DFT results

At the r²SCAN level, Ho2ScNi2 in C2/m shows a formation enthalpy of -0.35 eV/atom.
According to r²SCAN, ThCu2 in P6/mmm has a formation enthalpy of -0.18 eV/atom.
According to r²SCAN, Y3Ni in Cmcm (no spin) has a formation enthalpy of -0.16 eV/atom.
According to r²SCAN, Na2SrCuH5 in I4/mcm has a formation enthalpy of -0.40 eV/atom.
According to GGA-PBE, BaAu2 in P6/mmm has a formation enthalpy of -0.76 eV/atom.
According to r²SCAN, PrRh2B2 in Fddd has a formation enthalpy of -0.75 eV/atom.
According to GGA-PBE, ThRu2Si2 in I4/mmm has a formation enthalpy of -0.93 eV/atom.
At the r²SCAN level, L12 TiRh3 shows a formation enthalpy of -0.67 eV/atom.
At the r2SCAN+rVV10 level, Ba2MgSb2 in Pnma shows a formation enthalpy of -1.15 eV/atom.
According to r2SCAN+rVV10, K6CuAsO2 in C2/m has a formation enthalpy of -0.91 eV/atom.
In experiments on CuZn (Pm-3m), the formation enthalpy is -23.9 kJ/mol. According to r²SCAN, CuZn in P4/nmm has a formation enthalpy of -0.07 eV/atom.
At the r²SCAN level, MgPdPt in Cmmm shows a formation enthalpy of -0.63 eV/atom.
At the r2SCAN+rVV10 level, NaCaP in F-43m shows a formation enthalpy of -0.99 eV/atom.
According to r²SCAN, ThUTe2 in P4/mmm has a formation enthalpy of -1.06 eV/atom.
At the r²SCAN level, Re2Os2Pt in R-3m shows a formation enthalpy of -0.07 eV/atom.
At the r²SCAN level, Na3LaH2O2 in R-3m shows a formation enthalpy of -1.55 eV/atom.
At the r²SCAN level, PrRhGe3 in I4mm shows a formation enthalpy of -0.75 eV/atom.
At the r2SCAN+rVV10 level, YScPd2 in Fm-3m shows a formation enthalpy of -0.86 eV/atom.
According to r²SCAN, K2Re3Se6 in C2/c has a formation enthalpy of -0.80 eV/atom.
According to r²SCAN, ErMo6Se8 in R-3 has a formation enthalpy of -0.83 eV/atom.
In the lab, LaAlO3 (R-3c) shows a formation enthalpy of -1801.6 kJ/mol (perovskite, 298 K). According to r2SCAN+rVV10, rhombohedral lanthanum aluminium oxide in R-3c has a formation enthalpy of -3.71 eV/atom.
At the r²SCAN level, In2Ge3Te3O18 in R32 shows a formation enthalpy of -1.42 eV/atom.
At the r2SCAN+rVV10 level, ZrSiS in P4/nmm shows a formation enthalpy of -1.40 eV/atom.
According to r²SCAN, LaRhCuSn2 in P4/nmm has a formation enthalpy of -0.66 eV/atom.